DFT results

| Compound | Space group | Case | experiment | Method | Remark | Result |
|---|---|---|---|---|---|---|
| δ′-NbN | - | - | a = 2.968, c = 5.535 Å (δ (NbN II), hexagonal, X-ray powder diffraction) | PBEsol | - | lattice constant a 2.957 Å; c 5.504 Å |
| TaNb₅N₆ | Pmm2 | O replacing N (site 4 of 4), 1 in 12 | - | PBEsol | - | computed E_LUMO − E_HOMO 0.000 eV |
| Zr₄S₂Se₃Te₃ | P3m1 | I replacing Te (site 3 of 3), 1 in 9 | - | rVV10 | doubtful: the moment doesn't fit the electron count, so bands are partly filled on this k-mesh | net spin magnetic moment per cell 0.796 μB; largest single-site spin moment (m_max) 0.101 μB |
| L10 NiCu | P4/mmm | (110) surface plane, 3.5 Å film | - | LDA | - | work function Φ 5.27 eV |
| IrCu2 | P-3m1 | neutral Ir vacancy, under -1.5% of biaxial strain in the (0001) plane ({111} on the underlying cubic axes), 27-atom cell, Cu-rich | - | vdW-DF2 | doubtful: it includes the strain energy of another functional's geometry | ΔEf 0.59 eV |
| Tl₃Al₃P₃SbAs₂ | P31m | - | - | PBE | doubtful: it includes the strain energy of another functional's geometry | alloy formation enthalpy from the P3m1 parent compounds TlAlPAs and TlAlPSb -2.343 meV atom⁻¹ |
| MnS₂ | Fd-3m | (001) surface plane, 9.3 Å film | - | PBEsol | - | nearest-neighbor distance averaged over all atoms 2.243 Å; film thickness measured between the outermost atomic centers 6.912 Å; shortest interatomic distance 2.175 Å |
| CoPt₂NiSi₂ | R3m | (11-20) surface plane, 3.9 Å film | - | MACE-MPA-0 (machine-learned potential) | - | surface energy 1.60 J/m^2 |
| Sc₂Nb₂Al₃GaSb₄ | Cm | - | - | PBEsol | - | volume 19.3 Å³ per atom |
| ordered Mg₀.₂₅Zn₀.₇₅O | I-42m | neutral Mg on the Zn site (site 1 of 2), 32-atom cell | Mg0.25Zn0.75O (alloy, P63mc): band gap 3.83 eV (film, optical absorption) | PBEsol+D3 | - | computed largest energy gap near the Fermi level 1.544 eV; computed E_LUMO − E_HOMO 1.544 eV |
| AlB₂P₃ | P3m1 | (11-20) surface plane, 8.5 Å film | - | r2SCAN | doubtful: it includes the strain energy of another functional's geometry | surface energy 0.97 J/m^2 |
| MgZn₂SeTe₂ | Imm2 | (100) surface plane, 6.4 Å film | - | PBEsol | - | ionization energy 5.35 eV |
| ordered Sb₂Se₁.₅Te₁.₅ | C2/m | - | - | PBEsol | without LO-TO splitting | highest optical phonon frequency at Γ 185 cm⁻¹ |
| TaNb2CN2 | Pm | - | - | PET-OMAD-S (machine-learned potential) | - | bulk modulus B 278 GPa |
| AuLiTe4 | P2/c | (010) surface, 4.4 Å film | - | PBEsol | - | surface energy 0.24 J/m^2 |
| CaCu5-type LaNi₅ | - | Ba replacing La, 25% Ba | - | PBE | - | lattice constant a 5.042 Å; c 3.977 Å; ⟨dNN⟩ (dopant site, 18-fold coordination) 3.142 Å; change in average atomic volume 1.432 % |
| B2 CaCd | Pm-3m | (110) surface, 8.0 Å film | - | PET-OMat-S (machine-learned potential) | - | surface energy 0.53 J/m^2 |
| InGaTeSe | - | 2D sheet | - | PET-MAD-S 1.6 (machine-learned potential) | - | ΔEf -0.53 eV/atom |
| ordered Sn₀.₁Si₀.₉ | Cm | neutral Sn on the Si site (site 1 of 9), 30-atom cell, Si-rich | - | r2SCAN+rVV10 | - | ΔEf -0.31 eV |
| Pd₆Si₂Ge | P3 | neutral missing Si atom (site 2 of 2), 27-atom cell | - | PBEsol | - | density of electronic states g(E) within roughly 0.4 eV on either side of the Fermi level 0.351 states/eV per atom |
| GeSnO4 | Cmmm | (010) surface, 6.6 Å film | - | vdW-DF | - | conduction band minimum below the vacuum level 6.31 eV |
| scheelite-type CaSeO₄ | - | - | CaSeO4 (phase not stated): formation enthalpy -1120 kJ/mol | PBE | - | ΔEf -1.49 eV/atom |
| cubic Ti₂C | - | (001) surface plane, 6.4 Å film | - | MACE-MPA-0 (machine-learned potential) | - | surface energy 2.15 J/m^2 |
| MoSi2-type FeAl2 | I4/mmm | Ag substituting for Fe, 20% Ag | - | PBEsol | doubtful: the moment doesn't fit the electron count, so bands are partly filled on this k-mesh | computed E_LUMO − E_HOMO 0.000 eV |
| Sn₂PtS₃Se₃ | Cm | - | - | rVV10 | - | ΔEf -0.40 eV/atom |
| Hf2ZrTi2N5 | Imm2 | C substituting for N (site 4 of 5), 20% C | - | PBE | - | density of electronic states g(E) within roughly 0.4 eV on either side of the Fermi level 0.355 states/eV per atom |
| NbW₂S₃Se₃ | - | neutral missing W atom (site 2 of 2) in a sheet, 27-atom cell, from the pure elements | - | optB88-vdW | doubtful: it includes the strain energy of another functional's geometry | ΔEf 4.45 eV |
| Bi₂OSe₂ | - | neutral missing Bi atom (4-fold site) in a sheet, 20-atom cell | - | PBE | doubtful: the moment doesn't fit the electron count, so bands are partly filled on this k-mesh | net spin magnetic moment per cell 0.752 μB; largest single-site spin moment (m_max) 0.192 μB |
| Sc₂In | P6₃/mmc | (10-10) surface plane, 12.9 Å film | - | LDA | - | density of electronic states g(E) within roughly 0.2 eV on either side of the Fermi level 1.077 states/eV per atom |
| Pt₂GaSb | Pmn2₁ | (100) surface plane, 7.6 Å film | - | PBEsol | - | nearest-neighbor distance averaged over all atoms 2.506 Å; film thickness measured between the outermost atomic centers 6.375 Å; shortest interatomic distance 2.458 Å |
| InGaSSe | R3m | 2D sheet, 1 layer | - | HSE06@PBE | doubtful | ionization energy 6.89 eV |
| TiGe₂O₆ | C2 | - | - | PBE | - | ΔEf -2.05 eV/atom |